Crystal, Symmetry, Case, Method, Formation energy [eV/atom], measured
CsYRh2Te6, P-31m, -, r2SCAN+rVV10, -0.81, -
Rh2MnSb, I4/mmm, -, PBE, -0.32, -
RbMo3Se3, P63/m, -, r2SCAN, -0.85, -
La4Eu3Rh4Te5, R-3m, -, PBE, -1.27, -
Ca3OsO6, P21/c, -, r2SCAN, -2.51, -
CsPdF3, Pm-3m, -, PBE, -1.85, -
MnTh3Sb2N3, P4/nmm, -, r2SCAN, -1.53, -
WTc3, P63/mmc, -, r2SCAN, 0.14, -
LaCo2Si3, Cmcm, -, r2SCAN, -0.60, -
Sc2Rh2In, P4/mbm, -, r2SCAN, -0.82, -
Ac2TiMoO6, P21/c, -, r2SCAN+U, -3.25, -
LuFe2Co2, I4/mmm, -, PBE, -0.09, -
Sc2Ni2SnTe, C2, -, PBE, -0.80, -
Th7Ru3, P63mc, -, LDA, -0.36, "formation enthalpy -505.4 kJ/mol (hexagonal, 298 K)"
LiTl3Br6, P-3m1, -, r2SCAN+rVV10, -0.94, -
lutetium oxyselenide (Lu2O2Se), P-3m1, -, PBE, -3.01, -
Cs2CaMgBi2, Pccm, -, r2SCAN+rVV10, -0.78, -
Mg2TaO3(BO3), Cmcm, -, r2SCAN, -2.90, -
Na5InS4, P21212, -, r2SCAN+rVV10, -1.19, -
2H-niobium diselenide, -, -, optB86b-vdW, -0.87, -
Mn2Ni2N, P4/mmm, -, r2SCAN, -0.22, -
Mn4Mo3O13, R3, -, r2SCAN+U, -1.92, -
Zr3Os4Si2, P-62m, -, PBE, -0.62, -
TlEuS2, R-3m, -, r2SCAN, -1.43, -
CaOs2Si2, I4/mmm, -, r2SCAN, -0.59, -
V2SiB2, P63/mmc, spin-paired calculation, r2SCAN, -0.53, -
CrVF5, C2/c, -, r2SCAN+rVV10, -3.04, -
MgSn2F6, Pnnm, -, r2SCAN, -2.86, -
BaSiF6, R-3m, -, PBE, -3.52, formation enthalpy -2952 kJ/mol (standard-value table reproduced from Lange's Handbook)
Ta3Ru2IrB3, Pmma, -, PBE, -0.60, -
beta-cuprous selenide, -, -, r2SCAN, -0.03, formation enthalpy -55 kJ/mol (α cubic)
Mn5(SO4)6, P-1, -, r2SCAN, -1.65, -